Simulation summary

When substitutional Te on the Br site in Br2 Cl1 Y1 (space group C2/m, monoclinic) (site fraction 1/16) is calculated with HSE06+D3(BJ) (remark: doubtful: it includes the strain energy of another functional's geometry), the substitution energy is 3.03 eV.
We ran DFT-r2SCAN on Ag10Zn2AsP (space group I4/mmm) and found that its mean atomic volume is 17.9 Å³ per atom.
When Sc7Si2Te2 (space group Imm2) is calculated with DFT-r2SCAN, the cell parameter a is 3.996 Å, the unit cell dimension b is 13.82 Å and the unit-cell parameter c is 8.819 Å.
When a F1 Ga1 Mo1 O4(100) slab (space group P4/nmm, tetragonal) (10.2 Å slab) is calculated with DFT-HSE06, the CBM depth below vacuum is 4.51 eV.
We ran DFT-HSE06 on substitutional Co on the As site in As1 Ni2 P1 Rh2 (space group P4mm, tetragonal) (site fraction 1/4) (remark: doubtful: it includes the strain energy of another functional's geometry) and found that its substitution energy is 2.60 eV.
We ran r2SCAN+D3(BJ) on a Cu1 Sr1 Zn3(100) slab (space group Cmcm, orthorhombic) (12.0 Å slab) and found that its surface energy is 1.09 J/m².
We ran HSEsol on Cd1 Ge1 Li2 S4 (space group Pmn2_1, orthorhombic) and found that its calculated smallest direct gap is 3.367 eV. In experiments on Cd1 Ge1 Li2 S4 (Pmn21), the band gap is 3.15 eV.
When an As1 Nb1 O5(100) slab (space group P4/n, tetragonal) (16.5 Å slab) is calculated with DFT-PBEsol, the calculated bandgap energy is 2.28 eV.
When substitutional Cl on the Se site in H2 I1 Li1 Se1 (space group Pmma, orthorhombic) (site fraction 1/8) is calculated with DFT-PBEsol (remark: doubtful), the substitution energy is 1.18 eV.
When a Cl6 Na1 Rb2 Rh1(10-10) slab (space group P-3m1, trigonal) (6.0 Å slab) is calculated with DFT-PBEsol, the surface energy is 0.11 J/m².
When the (11-20) surface of Hf4C2AsSe (space group P-6m2) (8.5 Å film) is calculated with DFT-r2SCAN, the surface energy is 2.19 J/m².
When Ge1 Si1 Ta1 (space group P3_112, trigonal) is calculated with DFT-HSE06, the ΔHf is -0.39 eV atom⁻¹.